Within r2SCAN meta-GGA, Mn<sub>2</sub>Pt<sub>3</sub>Al (#99) (lattice fixed to that of Mn<sub>2</sub>Au<sub>3</sub>Al) is found to have a computed band gap of 0.0 eV. Within r2SCAN+D4, C<sub>36</sub>H<sub>22</sub>Br<sub>3</sub>N<sub>10</sub> (#2) is found to have a magnetic moment of 0.0 μB/atom. Within DFT-LDA, LiMnAu<sub>2</sub> (#225) (noncoplanar tetrahedral spin state) is found to have a magnetic moment of 0.0 μB/atom. Within DFT (PBEsol), Pd<sub>3</sub>PtCu<sub>4</sub> (#123) (P4/mmm configuration, 33% heteroatomic pairs) is found to have a volume of 13 Å³/atom. Within DFT (PBEsol), MnFe4Co2Pd (I4/mmm) is found to have a longitudinal speed of sound in a polycrystal of 5.868 km/s, a transverse speed of sound in a polycrystal of 2.976 km/s and an elastic Debye temperature of 436.6 K. Sc<sub>2</sub>RuCu (#225) was studied in HLE17, where its computed band gap equals 0.0 eV. MgHgZn2Te4 (Aem2) was studied in DFT (PBEsol), where its volume equals 31 Å³/atom. SnHg<sub>4</sub>SeTe<sub>4</sub> (#44) was studied in r2SCAN meta-GGA, where its formation energy equals -0.2 eV/atom. L12 Fe<sub>3</sub>Ga (#221) (-0.75% [111] uniaxial strain) was studied in PBEsol+SOC, where its density of states within about 0.2 eV of the Fermi level equals 0.567 states/eV per atom, its largest spin moment on one atom equals 2.297 μB and its largest orbital moment on one atom, in size equals 0.059 μB. As measured, unstrained Fe3Ga (Fm-3m) has an ordered moment of 2.5 μB (for Fe). Within r2SCAN meta-GGA, Ca2N2Cl (C2/c) is found to have a computed band gap of 0.0 eV. Within HSE06 hybrid DFT, RbSr<sub>2</sub>BiO<sub>5</sub> (#71) is found to have a formation energy of -1.9 eV/atom. Within PBEsol+DMFT, YZr<sub>2</sub>Rh<sub>4</sub>Zn (#166) is found to have a largest lasting moment of a d shell in the paramagnet of 0.078 μB, a largest instantaneous moment of a d shell of 1.197 μB and a mass enhancement of the quasiparticles of 1.074. Within DFT (PBEsol), Co<sub>4</sub>Au<sub>5</sub> (#139) (opposite spins on successive (001) layers) is found to have a density of states within about 0.4 eV of the Fermi level of 1.394 states/eV per atom, a largest spin moment on one atom of 1.666 μB and an energy relative to the ferromagnetic start of 193.1 meV per Co atom. BaCu<sub>2</sub>O<sub>3</sub> (#65) was studied in r2SCAN meta-GGA, where its volume equals 15 Å³/atom. Within DFT (PBEsol), MgHfPtZn (#111) (remark: doubtful) is found to have an energy relative to the F-43m order of 23.63 meV/atom. MgCoIrSn (#216) was studied in WC, where its density of states within about 0.2 eV of the Fermi level equals 0.509 states/eV per atom, its mean Fermi velocity equals 3.520 10⁵ m/s, its spin polarisation near the Fermi level equals 35.55 % and its largest spin moment on one atom equals 0.287 μB. Hf<sub>3</sub>PtS<sub>8</sub> (#164) was studied in rSCAN (remark: doubtful: it includes the strain energy of another functional's geometry), where its formation energy equals -1.5 eV/atom. Y3Fe2Au (P4/mmm) was studied in HSE06 hybrid DFT, where its magnetic moment equals 1.1 μB/atom. Within DFT (PBEsol), GaPbIO6 (P312) (remark: without LO-TO splitting) is found to have a highest zone-center phonon of 666 cm-1. Ba2HfBiO6 (P-1) was studied in r2SCAN meta-GGA, where its volume equals 16 Å³/atom. C<sub>16</sub>H<sub>4</sub>Br<sub>4</sub>N<sub>4</sub> (#2) was studied in DFT-LDA (remark: doubtful), where its electron effective mass equals 3.22 m_e. Within r2SCAN meta-GGA, TaV<sub>2</sub>CrN<sub>4</sub> (#160) is found to have a density of 8.514 g/cm³, a mean distance to the nearest neighbour of 2.092 Å, a lattice constant a of 3.009 Å, a lattice constant c of 29.16 Å and a mean distance from the V site to its 6 nearest neighbours of 2.105 Å. Zr<sub>6</sub>RuCd<sub>2</sub> (#189) was studied in DFT-LDA, where its volume equals 20 Å³/atom. Within r2SCAN+rVV10, GaAl5N5Sb (P3m1) is found to have a volume of 13 Å³/atom.